tetrataenite (NiFe) (+1.5% uniaxial strain along [100]) was studied in LDA (VWN), where its net spin moment equals 1.6 μ_B/atom. As measured, unstrained Fe0.5Ni0.5 (alloy, Fm-3m) has a saturation moment per atom of 1.69 μB (experimental value quoted from Swartzendruber et al.).

Co3Ir (Pmm2, orthorhombic) was studied in r2SCAN, where its net spin moment equals 1.6 μ_B/atom.